{"compound": "MnWO4", "space_group": "P2/c", "system": "on the r2SCAN+U structure", "method": "LC-ωPBE", "calculated minimum direct band gap [eV]": 8.74}
{"compound": "CdSc2S4 thiospinel", "system": "using the r²SCAN-relaxed structure", "method": "r2SCANh", "calculated minimum direct band gap [eV]": 1.98, "observed": "optical gap = 2.3 eV (spinel, optical absorption)"}
{"compound": "orthorhombic CaZrO3", "space_group": "#62", "method": "vdW-DF2", "calculated minimum direct band gap [eV]": 3.97}
{"compound": "ceria (CeO2)", "space_group": "Fm-3m", "method": "HSEsol", "calculated minimum direct band gap [eV]": 3.85, "observed": "smallest direct gap = 3.27 eV (cubic fluorite, powder, UV-vis absorption)"}
{"compound": "hexagonal perovskite Ba5Nb4O15", "system": "using the r²SCAN-relaxed structure", "method": "G₀W₀@HSE06", "calculated minimum direct band gap [eV]": 4.84, "observed": "smallest direct gap = 3.9 eV (powder, diffuse reflectance)"}
{"compound": "marcasite-type RuSb2", "space_group": "#58", "method": "r2SCANh", "calculated minimum direct band gap [eV]": 1.01, "observed": "smallest direct gap = 0.79 eV (orthorhombic marcasite-type, single crystal, along c, infrared reflectivity)"}
{"compound": "monoclinic K3Ta2AsS11", "space_group": "#9", "method": "r2SCANh", "calculated minimum direct band gap [eV]": 2.83, "observed": "optical gap = 2.21 eV (powder, electronic absorption spectroscopy)"}
{"compound": "monoclinic Pb2NbO2(SeO3)2Cl", "space_group": "#4", "method": "LDA", "calculated minimum direct band gap [eV]": 2.50}